Calculated properties

According to r²SCAN+rVV10, Na2Be3Al2F14 (P21/m, #11) has a heat of formation of -3.57 eV/atom. At the r²SCAN+rVV10 level, RbIr2P2 (I4/mmm, #139) shows a heat of formation of -0.72 eV/atom. At the r2SCAN meta-GGA level, MgB (P63/mmc) shows a heat of formation of -0.12 eV/atom. According to r²SCAN+U, O4-LiCoO2 (P63mc) (no spin) has a heat of formation of -1.66 eV/atom. As measured, LiCoO2 (R-3m) has a formation enthalpy of -679.6 kJ/mol, or -1.761 eV/atom (powder, 300 K).